r2SCAN+rVV10 predicts that Al9NiRu2Ti4 (P4mm) has an average DOS within approximately ±0.4 eV of the Fermi level of 0.630 states/eV per atom.
r²SCAN gives the (110) CrNi5Zn4 surface (P4/mmm) (t_film = 5.5 Å) (remark: doubtful: the cells may be in different spin or electronic states, so their differences needn't come from the stated change) a mean nearest-neighbour (NN) spacing of 2.447 Å, a vertical distance between the film's topmost and bottommost nuclei of 4.072 Å and a shortest nearest-neighbor distance of 2.385 Å.
r2SCAN+SOC gives the (100) surface of Rh2Pt (I4/mmm) (6.8 Å film) an average DOS within approximately ±0.2 eV of the Fermi level of 1.684 states/eV per atom.
r2SCAN+rVV10 gives the (100) CaCoSb2 surface (P4/nmm) (t_film = 8.5 Å) an E_vac − EF of 4.08 eV.
rev-vdW-DF2 predicts that the (101) surface of Sr2Cu (I4/mmm) (11.0 Å film) has an average DOS within approximately ±0.2 eV of the Fermi level of 0.879 states/eV per atom.
GGA-PBEsol gives the (010) Ba3CuIn surface (C2/m) (t_film = 8.6 Å) a γ_surf of 0.36 J m-2.
GGA-PBEsol predicts that NbAl2W12 (I4/m) has an average DOS within approximately ±0.4 eV of the Fermi level of 0.543 states/eV per atom, a polycrystalline shear modulus in the Voigt-Reuss-Hill approximation of 119.1 GPa, a polycrystalline Young's modulus (Hill) of 312.0 GPa, a C11 of 424.8 GPa, a C12 of 191.2 GPa and a C13 of 198.8 GPa.
GGA-PBEsol predicts that a film with its surfaces parallel to the (10-10) planes of Nb3Pt2Ti4 (thickness ≈ 8 Å, indices referred to the ordered cell, Ni substituted for the outermost Pt) has an E_vac − EF of 3.86 eV.
GGA-PBEsol gives the (100) Ni3Sb surface (I4/mmm) (t_film = 3.7 Å) an average DOS within approximately ±0.2 eV of the Fermi level of 1.272 states/eV per atom.
r2SCAN+D3(BJ) predicts that Br(Te) in Sb2Se2Te (R3m) (substituted fraction x = 1/7) has an a of 4.147 Å, a c of 29.40 Å, a ⟨dNN⟩ (dopant site, 3-fold coordination) of 3.087 Å and a volume change per atom of 1.112 %.
r²SCAN predicts that the (100) surface of Ta2PtPd4 (C2/m) (8.9 Å film) has an E_vac − EF of 4.49 eV.
HSE predicts that CaFe4Si4Zr (P4/mmm) (remark: doubtful) has a maximum spin magnetic moment on a single atom of 1.300 μ_B.
r²SCAN predicts that As4Ca5P4 (C2/m) has a computed largest eigenvalue gap in the neighborhood of the Fermi level of 1.272 eV and a computed energy gap between occupied and unoccupied states of 1.272 eV.
r²SCAN gives a neutral Cr interstitial in AgCrTiS4 (P2/m) (28-atom cell) (remark: doubtful: the moment doesn't fit the electron count, so bands are partly filled on this k-mesh) a net μ_spin per cell of 16.3 μ_B and a maximum spin magnetic moment on a single atom of 3.822 μ_B.
MACE-MPA-0 (machine-learned potential) predicts that Ni(Pt) in Mg5PtRh2 (Pbam) (substituted fraction x = 1/4) has an energy of substitution of 1.64 eV.
r²SCAN predicts that the (11-20) OSiY surface (R-3m) (t_film = 5.6 Å) has a mean nearest-neighbour (NN) spacing of 2.202 Å, a vertical distance between the film's topmost and bottommost nuclei of 3.847 Å and a shortest nearest-neighbor distance of 2.140 Å.
r²SCAN predicts that PdSn2 (Fm-3m) has an a of 6.497 Å, a ρ_calc of 8.327 g/cm3, a mean nearest-neighbour (NN) spacing of 2.813 Å and a Pd–neighbour distance averaged over the 8 closest atoms of 2.813 Å.
GW (G0W0@r2SCAN) gives Mg3S4Se2Zn3 (Cm) a computed largest eigenvalue gap in the neighborhood of the Fermi level of 3.635 eV and a computed energy gap between occupied and unoccupied states of 3.635 eV.
r²SCAN predicts that Br(B) in AlB2-type B2Nb (P6/mmm) (dopant: Br, 6.25%) has an average DOS within approximately ±0.4 eV of the Fermi level of 0.330 states/eV per atom.
r2SCAN+rVV10 gives Ca2MnO4 (Cmce) (remark: not the ground state) a maximum spin magnetic moment on a single atom of 2.742 μ_B. Experiment gives Ca2MnO4 (I41/acd) an ordered moment of 2.6 μB (for Mn, 1.5 K, neutron powder diffraction).
GAM predicts that Br(Se) in ordered Cd0.5Hg0.5Se (I-42d) (substituted fraction x = 1/16) has an energy of substitution of -0.52 eV.
HSE predicts that Sn substituting for Ga in Zr5Co2Ga (I4/mcm) (1 in 4) has an energy of substitution of -0.09 eV.
PBEsol+DMFT predicts that Ba3CaO9Rh2 (P-3m1) has a largest paramagnetic-state d-shell local moment at long times of 0.982 μ_B and a largest unscreened (instantaneous) d-shell local moment of 1.712 μ_B.
HSEsol predicts that the (110) surface of MoPt3 (Pmmm) (6.8 Å film) has an E_vac − EF of 5.53 eV.
LDA gives the (100) surface of FeRh2Ge (I4/mmm) (7.9 Å film) a magnetic moment per atom of 0.89 μ_B/atom.
HSE predicts that Vac(Pt)⁰ (site 2 of 2) in MgPt4ScSi2 (Amm2) (24-atom supercell, referenced to the pure elements) (remark: doubtful: it includes the strain energy of another functional's geometry) has a defect formation energy of 2.47 eV.
r²SCAN gives the (110) A15 W surface (t_film = 15.1 Å) a mean nearest-neighbour (NN) spacing of 2.571 Å, a vertical distance between the film's topmost and bottommost nuclei of 13.86 Å and a shortest nearest-neighbor distance of 2.504 Å.
HSE predicts that the (010) AlCuSTe surface (Cc) (t_film = 15.9 Å) has a mean nearest-neighbour (NN) spacing of 2.356 Å, a vertical distance between the film's topmost and bottommost nuclei of 15.04 Å and a shortest nearest-neighbor distance of 2.248 Å.
TPSS predicts that Sn(Ge)⁰ (site 5 of 10) in Ge5Sn (P3m1) (48-atom cell, Sn-rich growth conditions) (remark: doubtful: it includes the strain energy of another functional's geometry) has a defect formation energy of 0.32 eV.
r²SCAN predicts that S(Cl) in melanothallite (Cl2Cu2O) (dopant: S, 12.5%) has an a of 7.805 Å, a lattice constant b of 9.372 Å, a c of 9.828 Å, a ⟨dNN⟩ (dopant site, 2-fold coordination) of 2.156 Å and a volume change per atom of 1.008 %.
r²SCAN predicts that C(i)⁰ in CHfSbZr (P63mc) (32-atom supercell, referenced to the pure elements) has a defect formation energy of 2.03 eV.
r2SCAN+rVV10 predicts that a freestanding sheet of Fe2Ga2S5 (P63/mmc) (1 layer thick) (remark: not the ground state; doubtful: the cells may differ in a second way, such as a distortion that only some of them made, so their differences needn't come from the stated change) has an average DOS within approximately ±0.2 eV of the Fermi level of 0.496 states/eV per atom.